DFT results

| Compound | Symmetry | System | measured | Theory | Remark | Result |
|---|---|---|---|---|---|---|
| CsCl-type HgLi(110) slab | - | d_slab = 4.6 Å | - | WC | - | density of states within about 0.2 eV of the Fermi energy 0.569 states/eV per atom |
| In3PAsSb | Cm | neutral Sb_As defect, 36-atom cell, chemical potentials of the pure elements | - | WC | doubtful: it includes the strain energy of another functional's geometry | E_f 0.45 eV |
| Sr2MgWO6 | I4/m | (100) surface, 11.1 Å film | - | r2SCAN meta-GGA | - | mean distance to the closest neighbouring atom 2.007 Å; film thickness (nucleus to nucleus) 10.66 Å; closest atom–atom distance 1.808 Å |
| B1 LiBr | - | - | band gap = 7.6 eV | GW (G0W0@PBE) | - | calculated band gap Eg 7.32 eV |
| Pt3PdSi4 | Pm | neutral Si vacancy (site 2 of 4), 32-atom cell | - | DFT (PBEsol) | - | avg. 1NN radial relaxation around the defect (+ outward, − inward) -0.008 Å; largest displacement of a host atom 0.158 Å |
| In3Lu2N5 | Immm | - | - | DFT (PBE) | - | unit cell dimension a 3.348 Å; unit-cell edge length b 4.767 Å; lattice parameter c 16.57 Å; mass per unit volume 9.598 g/cc; mean distance to the closest neighbouring atom 2.350 Å; closest atom–atom distance 2.341 Å |
| Pt2La2O7 | Fd-3m | Bi_La defect, on 1 of 8 sublattice sites | - | DFT (PBEsol) | - | unit cell dimension a 10.47 Å; mean dopant–neighbour distance over the 8 closest atoms 2.478 Å; lattice volume change on a per-atom basis -0.318 % |
| NbScS2Se2 | Pm | - | - | PBE+D3(BJ) | - | density of states within about 0.4 eV of the Fermi energy 0.227 states/eV per atom |
| fcc LaH3(110) slab | - | d_slab = 7.8 Å | - | r2SCAN meta-GGA | - | E_vac − E_VBM 3.13 eV |
| WTaSSe3 | P3m1 | Nb_W defect, 25% Nb substitution | - | PBE+D3(BJ) | - | density of states within about 0.4 eV of the Fermi energy 0.473 states/eV per atom |
| Ag2Cu2Al | R3m | Si substituting for Al, 25% Si | - | DFT (PBE) | - | density of states within about 0.4 eV of the Fermi energy 0.280 states/eV per atom |
| MoSeTe | P63mc | - | - | PBE0 | - | calculated band gap Eg 1.75 eV |
| GaInScN3(11-20) slab | P3m1 | d_slab = 9.5 Å | - | DFT (PBEsol) | - | surface energy σ 1.95 J m-2 |
| r-BN | R3m | - | optical gap = 5.95 eV (3-layer polytype, 8 K, micro-photoluminescence) | HSE06@PBE | - | calculated band gap Eg 5.40 eV |
| tetragonal BiOI | - | ultrathin sheet, 3L | - | PBE+D3 | - | CBM depth below vacuum 4.67 eV |
| HfTiSi4 | Amm2 | (010) surface, 7.2 Å film | - | DFT (PBE) | - | work function φ 4.49 eV |